Computed values

- LaPd$_3$Be$_2$ (P6/mmm, hexagonal): PBEsol ρ 8.66 g cm⁻³, electronic DOS g(E$_F$) 0.38 per eV per atom
- Lu$_4$RuOs (Cmmm, orthorhombic): isotropic Eliashberg theory in PBEsol superconducting transition temperature from isotropic Eliashberg theory 0.0 K
- Ni$_2$SbTe (P$\bar{6}$m2, hexagonal): r2SCAN net magnetic moment μ 0.00 μ_B/atom
- GaAl$_4$GeSb$_4$ (I$\bar{4}$, tetragonal): PBEsol, at 300 K with vibrations PBEsol volume at 300 K including vibrational effects 28.00 A^3/atom
- LaCrF6 (R-3): derived from harmonic phonons (r2SCAN+U, with PBE+U's Born charges) r2SCAN+U lattice heat capacity per unit volume at 298 K in the harmonic approximation 2.91 MJ/(m³·K)
- moncheite (PtTe$_2$): r2SCAN r2SCAN plasma frequency 3.55 eV, line resistivity at 8 nm linewidth and 300 K (square cross-section, r2SCAN) 63.1 μΩ·cm, phonon contribution to the resistivity at 77 K (Ziman formula, r2SCAN meta-GGA) 6.42 μΩ·cm, phonon-limited (1/ρ)(dρ/dT) at T = 300 K from r2SCAN 0.35 % per K, Drude mean free time of electrons at 300 K from the r2SCAN functional 11.6 fs, resistivity anisotropy ρ$_{max}$/ρ$_{min}$ 1.02 [experiment: plasma energy 3.43 eV (in the basal plane, at 10 K, from infrared reflectivity, on a single crystal)]
- RbMgI$_3$ (P6$_3$/mmc, hexagonal): r2SCAN+rVV10, averaged at 300 K average hole effective mass 1.01 mₑ
- zinc-blende GaP (F-43m), carriers: holes: PBEsol, with HSE06's band energies hole mobility along the highest-mobility axis (full matrix elements) 270 cm² V⁻¹ s⁻¹, hole weighted mobility μ$_w$ (mobility × DOS mass^(3/2)) 220 cm² V⁻¹ s⁻¹, momentum scattering time of holes 75 fs, magnitude of the Seebeck coefficient at a hole concentration of 10¹⁸ cm⁻³ in that model 440 μV K⁻¹, acoustic scattering fraction of the p-type resistivity ρ$_{ac}$/ρ (nearest 5%) 25 %, HSE06 valence-band density-of-states mass 0.87 mₑ
- vaterite-type SmBO$_3$ (C2/c, monoclinic): r2SCAN atomic volume 11.6 A^3/atom [experiment: SmBO3 (P1): volume 11.80 Å³/atom (diffraction)]
- Ga2AsSeBr (Pmn21): a calculation of effective masses (r2SCAN on HSE06's structure, without spin-orbit coupling) (remark: or more) m$_h$* along the heaviest direction 50 mₑ
- AuAlS2 (R-3m): HSE06 calculated band gap 2.43 eV
- ThPI (Pmmn): r2SCAN+D4 formation energy from the elements -1.42 eV per atom
- EuTe2 (I4/mmm): r2SCAN+rVV10 atomic volume 31.1 A^3/atom
- ZnWO$_2$Cl$_4$ (I$\bar{4}$m2, tetragonal): r2SCAN+D4 conduction-band density of states effective mass 0.75 mₑ, smallest splitting between the lowest and next conduction bands near the conduction band minimum 1.12 eV, minimum directional electron effective mass 0.19 mₑ, vertical energy gap from the conduction band edge to the next band up 1.23 eV, hole density-of-states effective mass 6.37 mₑ, minimum energy spacing between the highest and second-highest valence bands near the band edge 0.00 eV
- LiIn$_4$F$_5$ (I4/m, tetragonal): r2SCAN, of the electrons alone, at long wavelengths refractive index (RI) 2.577, double refraction 0.287
- Nb$_6$AlTe (P4/nmm, tetragonal): r2SCAN atomic volume 19.3 A^3/atom